Computed values

α-lithium oxide, 4.5 GPa by HSE06@PBE => theoretical minimum direct band gap 7.523 eV
tetragonal SnSi3Ge4 in No. 115, +0.8% [001] uniaxial strain by DFT-r2SCAN => theoretical minimum direct band gap 0.518 eV
corundum-type indium(III) oxide, ε_biax = +3% in the (0001) plane by PBE0@PBE => theoretical minimum direct band gap 3.128 eV; vs expt.: unstrained In2O3 (Ia-3): band gap = 2.7 eV
CsAuAgCl3 in Ama2, +3.6% biaxial strain in the (001) plane by PBE0@PBE => theoretical minimum direct band gap 4.294 eV
tetragonal BaTiO3 in P4mm, +1.5% biaxial strain in the (100) plane by LAK => theoretical minimum direct band gap 2.803 eV; vs expt.: unstrained BaTiO3 (tetragonal, P4mm): smallest direct gap = 3.05 eV (single crystal, 298 K, from k^2 extrapolation, optical absorption edge)
anatase TiO2 in I41/amd, started as C2/c by PBEsol0 => theoretical minimum direct band gap 4.677 eV; vs expt.: smallest direct gap = 3.5 eV (anatase)
trigonal InAlPAs in No. 156 by DFT (LDA) => theoretical minimum direct band gap 0.584 eV
rhombohedral GaAlO3 in No. 155, +2.4% [0001] uniaxial strain by HSE06@PBE => theoretical minimum direct band gap 5.378 eV; vs expt.: GaAlO3 (alloy, R-3c): band gap = 6.45 eV (film, XPS energy-loss onset)